Simulation summary

Calculations on ErPO4 (Cmcm, orthorhombic) with PBEsol, at 300 K with vibrations yield a finite-temperature volume V at 300 K (DFT-PBEsol, vibrations included) of 11.79 Å³/atom. In experiments on ErPO4 (I41/amd), the volume is 11.73 Å³/atom (diffraction).
Calculations on LiZrRuGe (F-43m) with r2SCAN yield a formation energy from the elements of -0.5 eV atom⁻¹.
With r2SCAN+rVV10, we obtain for Ag2CaCl4 (Cmmm, orthorhombic) a magnetic moment per atom of 0.0 Bohr magnetons per atom.
With r2SCAN, we obtain for SnCaRb2O4 (P2/m, monoclinic) a formation energy from the elements of -2.1 eV atom⁻¹.
Calculations on CsCl-type TlBr with r2SCAN yield a volume of 32 Å³/atom. Experimentally, TlBr (Pm-3m) has a volume of 31.52 Å³/atom (diffraction).
With r2SCAN, we obtain for In4Au4Ba (I422, tetragonal) a theoretical VBM–CBM gap of 0.0 eV.
With r2SCAN+rVV10, we obtain for Sn2Cs2O3 (Pnma, orthorhombic) an effective mass of electrons of 1.85 m0.
With crystal optics for second-harmonic generation (r2SCAN's bands, shifted to HSE06's gap), we obtain for LaB2N3 (P-62m, hexagonal) (wavelength: 1550) a birefringence at 1550 nm of 0.097 and a short-wavelength phase-matching limit of the SHG output of 533 nm.
With r2SCAN, we obtain for GaZn2NaO4 (Pmn21, orthorhombic) a density of 4.83 g/cc, an E_compound − E_competing phases of 12 meV atom⁻¹ and an atomisation energy per atom of 4.11 eV atom⁻¹.
With r2SCAN, we obtain for ZrO5Cl2 (P4bm, tetragonal) a high-frequency dielectric constant of 3.09.
With RPBE, we obtain for Sn2Rh (I4/mcm, tetragonal) (compare: structure) a volume calculated with the RPBE functional of 20.71 Å³/atom and a RPBE formation energy of -0.345 eV atom⁻¹. Measurements on it find a volume of 19.37 Å³/atom (diffraction).
With r2SCAN, we obtain for TiAg3KSe4 (P-43m, cubic) a Nv*K* at 600 K for a hole density of 10²¹ cm⁻³ of 2.8.
Calculations on ZrTi2H3 (R-3m) with r2SCAN yield a volume of 11 Å³/atom.
With PBE, we obtain for Au2Sc (I4/mmm, tetragonal) a magnetic moment per atom of 0.0 Bohr magnetons per atom.
With r2SCAN, we obtain for CaNi4B (P6/mmm) a theoretical VBM–CBM gap of 0.0 eV.
With r2SCAN+D4, we obtain for ZrI3 (P63/mcm, hexagonal) a volume of 39 Å³/atom. Experimentally, it has a volume of 37.78 Å³/atom (diffraction).
Calculations on InAgRb2Br6 (Fm-3m, cubic) with r2SCAN+rVV10 yield an effective mass of electrons of 0.21 m0.
Calculations on BaSb2Te (P4/mmm, tetragonal) (wavelength: 633, thickness: 10) with PBEsol yield a minimum principal-axis plasma energy ħω_p,min of 6.53 eV, a principal plasma energy ratio ħω_p,mid/ħω_p,max of 0.95, an optical reflectivity at a wavelength of 633 nm of 73 %, a −Re(ε)/Im(ε) at a wavelength of 633 nm of 1.13, a color coordinate L* of 87 and an a* (+ red, − green) of 0.00.
Calculations on BiNb7 (Im-3m, cubic) with r2SCAN yield a formation energy from the elements of 0.0 eV atom⁻¹.
Calculations on SrTlIn (P63mc) with r2SCAN yield a density of 7.38 g/cc, an E_compound − E_competing phases of 6 meV atom⁻¹, an atomisation energy per atom of 2.62 eV atom⁻¹ and a N(EF) of 0.14 per eV per atom.
Calculations on Pd5Mg3Li5Ge5 (R3m, rhombohedral) (compare: mixture) with LDA against the same mixture yield a LDA decomposition energy (compound minus competing-phase mixture) of 33 meV atom⁻¹.
Calculations on Cd2Cl3 (C2/m, monoclinic) with r2SCAN, of the electrons alone yield a birefringence of 0.282 and a refractive index of 1.853.
With r2SCAN, from the optical spectrum, we obtain for Pd15P2 (R-3, rhombohedral) a conduction-electron plasma energy of 3.12 eV.
Calculations on ScEr3 (Pm-3m, cubic) with r2SCAN (remark: 4f moments left out) yield a magnetic moment per atom of 0.0 Bohr magnetons per atom.
Calculations on rhombohedral Al4C3 (R-3m) with HSE06 yield a theoretical smallest direct gap of 2.90 eV.
With r2SCAN, we obtain for HfCsF5 (P4/mmm, tetragonal) (remark: without LO-TO splitting) a maximum zone-center phonon frequency (no LO-TO splitting) of 604 cm-1.
With phonons alone in r2SCAN, at 300 K, we obtain for Al5CoTi (P4/mmm, tetragonal) an electronic mean free path ℓ at T = 300 K calculated with r²SCAN of 14.1 nm.
With r2SCAN, we obtain for YNi3H (P63/mmc) a formation energy from the elements of -0.3 eV atom⁻¹.
Calculations on TaTiN3 (R3c, rhombohedral) with r2SCAN yield a high-frequency dielectric constant ε∞ (r2SCAN) of 13.30.
With HSE06, we obtain for ZnAc2O4 (Cmce, orthorhombic) a theoretical smallest direct gap of 2.75 eV.
With r2SCAN, we obtain for RhLaP (I41md, tetragonal) a formation energy from the elements of -1.4 eV atom⁻¹.
With r2SCAN, we obtain for InS (Pbca, orthorhombic) a formation energy from the elements of -0.7 eV atom⁻¹. As measured, InS (Pnnm) has a formation enthalpy of -33.6 kcal/mol, or -0.729 eV/atom (298 K, combustion calorimetry).